compound; symmetry; system; method; remark; result; experiment
Mg2SnS3; Immm; -; r2SCAN meta-GGA; without LO-TO splitting; highest phonon wavenumber at q = 0 (without LO–TO splitting) 278 cm^-1; -
orthorhombic magnesium silicon nitride; -; (010) plane strained biaxially by -0.5%; DFT (PBE); -; "a-axis length 5.282 angstrom; cell parameter along the b axis 6.522 angstrom; cell parameter along the c axis 5.002 angstrom; D_calc 3.099 g/cm³; average nearest-neighbor distance 1.833 angstrom; smallest first-neighbour distance of nitrogen 1.743 angstrom"; "MgSiN2 (Pna21): a = 5.282, b = 6.459, c = 4.986 Å (293 K, powder XRD, on the paper's own axes); unstrained MgSiN2 (Pna21): density 3.12 g/cm³ (X-ray density, X-ray powder diffraction)"
MgSc2C2; P-6m2, no. 187; (0001) plane strained biaxially by +1%; DFT (PBE); -; "a-axis length 3.682 angstrom; cell parameter along the c axis 6.821 angstrom; D_calc 2.866 g/cm³; average nearest-neighbor distance 2.209 angstrom; smallest first-neighbour distance of scandium 2.163 angstrom; maximum distance from Sc to its first-shell neighbors 2.495 angstrom"; -
TiBiFe2O6; R3, no. 146; -; HSE06 hybrid DFT; -; highest spin moment of any atom 4.132 μB; -